DFT results

compound	symmetry	system	method	remark	result	lab value
trigonal thallium technetium fluoride Tl2TcF6	P-3m1	Tl-site Hg (Hg_Tl), 1/6 substitution	LDA	doubtful: the average over energy may be far from the value at the Fermi level itself, and can even change the other way	density of states within about 0.4 eV of the Fermi energy 0.895 states/eV per atom	-
tetragonal hafnium molybdenum nitride HfMoN	P4/nmm	-	GGA-PBEsol	-	density of states within about 0.4 eV of the Fermi energy 0.411 states/eV per atom	-
LaZr2Ga2	I4/mmm	neutral Ga-on-Zr antisite, 25-atom cell	HSE	-	density of states within about 0.4 eV of the Fermi energy 0.767 states/eV per atom	-
BaFe2C2	I4/mmm	Mn substituting for Fe, 1 in 10	LDA	-	density of states within about 0.4 eV of the Fermi energy 0.761 states/eV per atom	-
rhombohedral Sr-Ca-Pt-Al compound Sr2CaPt7Al2	R-3m	Al-site Pb (Pb_Al), 12.5% Pb doping	r²SCAN	-	density of states within about 0.4 eV of the Fermi energy 0.376 states/eV per atom	-
tetragonal Ba-Mg-Ag-In compound BaMg2AgIn	I4mm	-	r²SCAN	-	density of states within about 0.4 eV of the Fermi energy 0.682 states/eV per atom	-
wüstite (ferrous oxide)	-	-	r²SCAN	-	density of states within about 0.4 eV of the Fermi energy 0.648 states/eV per atom; spin polarization near the Fermi level -99.68 %; maximum local spin moment 3.622 μ_B	ordered moment = 4.03 μB (for Fe, for the composition Fe₀.₉₉O, at 8 K, by neutron diffraction, on a powder)
cubic yttrium oxide Y4O	Pm-3m	Y-site Hf (Hf_Y) (12-fold site), 1/32 substitution	HSE	-	density of states within about 0.4 eV of the Fermi energy 1.042 states/eV per atom	-
Rh3Zn	R-3m	Au substituting for Zn (site 2 of 2), 1 in 9	r²SCAN+SOC	-	density of states within about 0.4 eV of the Fermi energy 1.127 states/eV per atom	-
tetragonal Pd-Cu-Zn compound Pd3CuZn2	P4/mmm	neutral Cu vacancy defect (Vac_Cu), simulation box of 24 atoms	r²SCAN	-	density of states within about 0.4 eV of the Fermi energy 0.272 states/eV per atom	-
monoclinic Ni-Cu-Al compound Ni6CuAl5	C2/m	Ni-site Rh (Rh_Ni) (next to 7 Al, 1 Cu and 6 Ni), 1/12 substitution	GGA-PBEsol	-	density of states within about 0.4 eV of the Fermi energy 0.518 states/eV per atom	-
tetragonal Ti-V-Al compound TiVAl2	I4/mmm	-	HSE	-	density of states within about 0.4 eV of the Fermi energy 0.441 states/eV per atom	-